DFT results

| Crystal | Space group | System | Functional | Remark | Result | experimental value |
|---|---|---|---|---|---|---|
| Li3Mg2 | - | (110) film, about 9 Å thick | DFT-PBE | - | average DOS within approximately ±0.2 eV of the Fermi level 0.553 states/eV per atom | - |
| ordered Sn0.2Si0.8C | Imm2, No. 44 | Si_C (q = 0) (next to 3 Si), 30 atoms per supercell | DFT-PBE | - | average outward movement of the atoms coordinating the defect site 0.257 Å; max. displacement of host atoms 0.270 Å | - |
| Zr2Fe | I4/mcm | - | DFT-PBEsol | - | formation energy from the elements -0.18 eV per atom | - |
| InGaAs2 | R3m | neutral In-on-Ga antisite (site 1 of 2), 32-atom cell, from the pure elements | revPBE | doubtful: it includes the strain energy of another functional's geometry | formation enthalpy 0.32 eV | - |
| ordered Ta0.5Nb0.5C | P-6m2, No. 187 | (11-20) face, thickness t = 6.1 Å | DFT-PBE | - | average DOS within approximately ±0.2 eV of the Fermi level 0.455 states/eV per atom | - |
| indium aluminum arsenide In2AlAs3 | I-4m2, No. 119 | (1 0 0) face, thickness t = 4.3 Å | DFT (LDA) | - | calculated bandgap 1.45 eV | - |
| face-centered cubic platinum | - | (1 1 1) face, thickness t = 11.5 Å | DFT-PBE | - | WF 5.70 eV | work function 5.7 eV (single crystal, (111) face, photoemission) |
| ordered Na0.8Li0.2F | R-3m, No. 166 | V_Na (q = 0) (site 1 of 2), 30-atom simulation cell, with respect to the elemental phases | SevenNet-0 (machine-learned potential) | - | formation enthalpy 5.25 eV | - |
| GeSb2Se2Te2 | R3m, No. 160 | - | DFT (LDA) | - | electron effective mass m* 0.13 m_e | - |
| intermetallic Ti3MoCo2 | Fmm2, No. 42 | (1 1 0) face, thickness t = 8.6 Å | EAM (force field) | - | γ_surf 1.77 J m-2 | - |
| ordered Sn0.25Ge0.75C | - | 2D sheet | hybrid DFT (HSE06) | - | E_vac − E_CBM 2.31 eV | - |
| indium bismuthide (InBi) | P4/nmm, No. 129 | (1 0 0) face, thickness t = 9.9 Å | DFT-PBE | - | WF 3.95 eV | - |
| LaYGeI2 | P2/m, No. 10 | - | r2SCAN+rVV10 | - | electron effective mass m* 0.35 m_e | - |
| HfTa2Ge2Si4 | - | (001) thin film, around 13 Å in thickness, indices relative to the ordered structure's axes, outermost Si exchanged for Ga | DFT-PBEsol | - | ⟨d_NN⟩ 2.628 Å; thickness between the outermost atoms 11.64 Å; first-neighbor distance from a substitutional site to the film's host atoms 2.767 Å | - |
| CaF2-type cobalt disilicide | - | (1 1 1) face, thickness t = 12.4 Å | DFT-PBEsol | - | average DOS within approximately ±0.2 eV of the Fermi level 0.527 states/eV per atom | - |
| iron palladium (FePd) | P6_3/mmc, No. 194 | (10-10) face, thickness t = 9.3 Å | DFT (LDA) | - | WF 5.15 eV | - |
| B2 ruthenium aluminide | Pm-3m, No. 221 | (1 1 0) face, thickness t = 4.2 Å | DFT-PBEsol | doubtful: it includes the strain energy of another functional's geometry | γ_surf 2.64 J m-2 | - |
| GaAlNAs | P3m1, No. 156 | (11-20) face, thickness t = 5.4 Å | MACE-MPA-0 (machine-learned potential) | - | γ_surf 0.44 J m-2 | - |
| Ga2Al2GeO8 | Cm | neutral Al vacancy (6-fold site), 26-atom cell | DFT-PBE | - | average outward movement of the atoms coordinating the defect site 0.203 Å; max. displacement of host atoms 0.298 Å | - |
| ordered Ga0.5Al0.5B2N3 | P3m1, No. 156 | V_N (q = 0) (site 3 of 6), 48-atom simulation cell, with respect to the elemental phases | MACE-MPA-0 (machine-learned potential) | - | formation enthalpy 4.82 eV | - |
| niobium-tin (Nb3Sn) | Pm-3m, No. 221 | - | DFT-PBE | - | formation energy from the elements -0.05 eV per atom | NbSn0.3333 (alloy, Pm-3n): formation enthalpy -21.59 kJ/mol (298 K, Knudsen effusion mass spectrometry at high temperature) |
| Hg3STe2 | P3m1, No. 156 | - | PET-MAD-S 1.6 (machine-learned potential) | - | average volume per atom 32.3 Å³/atom | - |
| thallium(I) oxide (Tl2O) | - | N_O in a sheet, 1 in every 12 substituted | DFT (r2SCAN) | - | ionisation energy 4.78 eV | - |
| ordered Sn0.5Ge0.5Se0.5S1.5 | Pm, No. 6 | - | DFT (LDA) | - | formation energy from the elements -0.41 eV per atom | - |